First-principles data

1. Sr4ScNbSe8 in C2/m: DFT-PBE lattice parameter a 16.50 angstrom, b lattice parameter 5.113 angstrom, length of lattice vector c 10.23 angstrom, density 4.524 g/cm³, average nearest-neighbour interatomic distance 2.739 angstrom, β (conventional cell) 107.8 degrees
2. TaWS4 in P-6m2, (0001) in-plane biaxial strain of +1%, no out-of-plane cell relaxation: DFT (LDA) electronic density of states near the Fermi level (within about 0.2 eV) 0.394 states/eV per atom
3. ordered AlAs0.5Sb0.5 in P4/mmm, at 4 GPa: DFT (r2SCAN) lattice parameter a 3.854 angstrom, length of lattice vector c 5.401 angstrom, density 5.188 g/cm³, average nearest-neighbour interatomic distance 2.700 angstrom, minimum first-shell coordination distance d_min of As 2.700 angstrom, maximum distance from As to its first-shell neighbors 2.725 angstrom
4. HfZrTi2O8 in Pm, -1% strain applied along the [001] axis: PET-OMAD-S (machine-learned potential) mean atomic volume 18.5 Å³ per atom
5. L12 Ni3Fe in Pm-3m, +2.4% biaxial strain in the (110) plane, other dimensions held: DFT-PBEsol (remark: doubtful) Fermi-surface average of v_F 3.114 10⁵ m/s
6. hcp cadmium metal: DFT-PBEsol electronic density of states near the Fermi level (within about 0.2 eV) 0.220 states/eV per atom, Fermi-surface average of v_F 14.20 10⁵ m/s
7. silver(I) carbonate in P21/m, applied [100]–[010] shear of +1.2%: HSE06@PBE computed E_gap 1.80 eV; vs experimental value: unstrained Ag2CO3 (monoclinic, P21/m): band gap 2.36 eV (powder, UV-vis diffuse reflectance)
8. Ga8P3As5 in P2, -1.5% uniaxial strain along [100]: DFT (LDA) computed minimum direct band gap 0.869 eV
9. Cd2ZnTe3 in P3m1, -1.2% biaxial strain in the (0001) plane: DFT-PBE lattice parameter a 4.518 angstrom, length of lattice vector c 11.35 angstrom, density 5.571 g/cm³, average nearest-neighbour interatomic distance 2.759 angstrom, minimum first-shell coordination distance d_min of Cd 2.821 angstrom, maximum distance from Cd to its first-shell neighbors 2.855 angstrom
10. L12 Ni3Ge in Pm-3m, at 2 GPa: DFT-PBEsol lattice parameter a 3.515 angstrom, density 9.507 g/cm³, average nearest-neighbour interatomic distance 2.486 angstrom, minimum first-shell coordination distance d_min of Ni 2.486 angstrom, maximum distance from Ni to its first-shell neighbors 2.486 angstrom, ΔV/V_0 -0.898 %; vs experimental value: Ni3Ge (Pm-3m) at ambient pressure: a = 3.572 Å
11. Ni in Fm-3m: DFT-PBE lattice parameter a 3.518 angstrom, density 8.952 g/cm³, average nearest-neighbour interatomic distance 2.488 angstrom; vs experimental value: a = 3.516 Å (X-ray diffraction), density 8.9 g/cm³ (cubic, 293 K)
12. GeSi2C2Sn in Imm2, +0.5% strain applied along the [010] axis: DFT-PBEsol electronic density of states near the Fermi level (within about 0.2 eV) 0.261 states/eV per atom, strain energy 0.170 meV per atom, uniaxial stress (tension positive) 0.627 GPa
13. ZrMoS4, 2D form: DFT-PBEsol electronic density of states near the Fermi level (within about 0.2 eV) 0.577 states/eV per atom
14. NbPtTe4 in C2/m: PET-MAD-S 1.6 (machine-learned potential) (remark: doubtful: it includes the strain energy of another functional's geometry) formation enthalpy -0.35 eV atom⁻¹
15. KInTe2 in I4/mcm, (110) in-plane biaxial strain of +4.5%, no out-of-plane cell relaxation: GLLB-SC conduction-band effective mass 0.40 m0
16. cubic PbZrO3 in Pm-3m: LDA (VWN) (remark: doubtful: it includes the strain energy of another functional's geometry) relative total energy (Amm2 phase taken as zero) 46.80 meV per atom
17. NiCu4 in R-3m, +1.2% strain applied along the [0001] axis: DFT-PBEsol (remark: doubtful) uniaxial stress (tension positive) 3.118 GPa
18. GaB5N3Sb3 in C2, at 3 GPa: PBE+D3(BJ) (remark: doubtful: the gap is so narrow that the bands may be inverted) hole conductivity effective mass (directional harmonic mean) 0.126 m0
19. CaMnNiO4 in Pmmn: PBE+U maximum local spin moment 3.110 μ_B
20. Ni3Pb2Se2 shandite, -0.75% equibiaxial strain in (10-10): MACE-MPA-0 (machine-learned potential) mean atomic volume 19.2 Å³ per atom; vs experimental value: unstrained Ni3Pb2Se2 (R-3m): volume 18.59 Å³/atom (diffraction)
21. YBaCuFeO5 in P4mm, -1.5% strain applied along the [001] axis: MACE-MPA-0 (machine-learned potential) (remark: doubtful: it relaxed to a cell whose proportions differ from the given one's by over 8%) mean atomic volume 13.6 Å³ per atom
22. gallium(III) nitride in P63/mmc: GW (G₀W₀@PBE) computed E_gap 2.32 eV; vs experimental value: GaN (P63mc): band gap 3.34 eV
23. MgSn2ZnO4 in P4mm: SevenNet-0+D3(BJ) (machine-learned potential) mean atomic volume 14.0 Å³ per atom
24. AlY6Li in P-6m2: DFT-PBE (remark: without LO-TO splitting) highest Γ-point phonon frequency 312 cm⁻¹